DFT results

| Crystal | Space group | experiment | Theory | K0 [GPa] |
|---|---|---|---|---|
| orthorhombic PtFeO4 | Cmmm, orthorhombic | - | r2SCAN+U | 200 |
| hexagonal Sn3Au7Gd3 | P6_3/m, hexagonal | - | DFT-r2SCAN | 93 |
| cubic Ru6Sc2BC | Fm-3m, cubic | - | DFT-r2SCAN | 236 |
| tetragonal Cd4Te2SeS | I-42m, tetragonal | - | r2SCAN+rVV10 | 50 |
| rhombohedral Al2Zn3SeS5 | R3, rhombohedral | - | DFT-r2SCAN | 54 |
| tetragonal In3Pd12Ta | P4/mmm, tetragonal | - | DFT-r2SCAN | 171 |
| tetragonal RuZrSc4 | P4/mmm, tetragonal | - | DFT-r2SCAN | 74 |
| cubic CuY | Pm-3m, cubic | bulk modulus 70.5 GPa (single crystal, from single-crystal elastic constants) | DFT-r2SCAN | 75 |